DFT results

With LDA, we obtain for a 2D sheet of PtSeTe (remark: doubtful) an electron affinity of 4.86 eV.
With PBEsol, we obtain for VRuNb2O8 in Immm (-2% biaxial strain in the (001) plane) (remark: doubtful) a mean density of states in a window of roughly ±0.4 eV centred on E_F of 0.499 states/eV per atom, a spin polarisation in the vicinity of the Fermi level of 51.63 %, a highest spin moment of any atom of 0.932 Bohr magnetons, a strain energy per atom of 17.46 meV per atom and a half-trace of the in-plane stress tensor (compression negative) of -12.80 GPa.
With PBEsol+U, we obtain for γ-Ni₂SiO₄ (FM) a highest spin moment of any atom of 1.699 Bohr magnetons. In the lab, Ni2SiO4 (Pnma) shows an ordered moment of 2.03 μB (for Ni, 2 K, neutron powder diffraction).
With revPBE, we obtain for FeSe in P6₃/mmc (FM) a mean density of states in a window of roughly ±0.4 eV centred on E_F of 1.197 states/eV per atom, a spin polarisation in the vicinity of the Fermi level of -48.56 % and a highest spin moment of any atom of 2.556 Bohr magnetons.
Calculations on Ge₂Sn₉C in P3m1 with LAK (remark: doubtful: it includes the strain energy of another functional's geometry) yield an E_f of 0.51 eV per atom.
Calculations on Sc₂InGa₃N₆ in Pm (+1% isotropic strain within the (001) plane) with PET-OMAD-S (machine-learned potential) yield a strain energy per atom of 2.910 meV per atom and a half-trace of the in-plane stress tensor (compression negative) of 4.311 GPa.
Calculations on LaScO₃ in P3m1 (under 8 GPa) with GW (G0W0@PBE) yield a calculated smallest direct gap of 5.704 eV. In experiments on LaScO3 (Pnma) at ambient pressure, the band gap is 6.0 eV (onset of optical conductivity).
With GLLB-SC, we obtain for ZnS in P63mc (started as P63mc (form 1)) a calculated E_gap of 3.78 eV. Experimentally, ZnS (phase not stated) has a band gap of 3.6 eV (300 K).